DFT results

compound & symmetry & system & functional & result & measured \\
\hline
Y2NBi & P4/nmm & +6.75% shear strain between [100] and [001] & r²SCAN & electronic DOS in a window of about ±0.2 eV centered on the Fermi energy 0.059 states/eV per atom; elastic strain energy 7.726 meV atom⁻¹; shearing stress 1.571 GPa & - \\
VSn2Se6 & C2/m & +3% uniaxial strain along [010] & vdW-DF-C09 & electronic DOS in a window of about ±0.2 eV centered on the Fermi energy 0.560 states/eV per atom; spin polarization near E$_F$ 77.82 %; max. atomic spin moment m$_s$ 1.327 μB & - \\
CaFeSi2O6 & C2/c & spins alternating (001) planes & r²SCAN & max. atomic spin moment m$_s$ 3.654 μB & - \\
LiMgAu$_8$Zn$_2$Ga$_4$ & I4/mmm, #139 & - & MACE-MPA-0 (machine-learned potential) & C$_{11}$ 86.00 GPa; C$_{12}$ 88.11 GPa; C$_{13}$ 84.24 GPa; C$_{33}$ 94.02 GPa; C$_{44}$ 17.61 GPa & - \\
Ru$_2$Ge$_3$ & R$\bar{3}$c, #167 & (10$\bar{1}$0)-plane biaxial strain: -0.5% & HSE06 & atomic volume 16.6 Å³/atom & unstrained Ru2Ge3 (Pbcn): volume 15.11 Å³/atom (diffraction) \\
Cu$_2$HgGa$_2$S$_5$ & Cm, #8 & - & HSE06 & calculated minimum direct band gap 1.178 eV & - \\
MgRh$_4$Al$_3$ & I4$_1$/amd, #141 & - & r²SCAN & atomic volume 13.5 Å³/atom & - \\
MnGe$_3$S$_2$Te$_2$ & R$\bar{3}$m, #166 & - & PBEsol & atomic volume 21.6 Å³/atom & - \\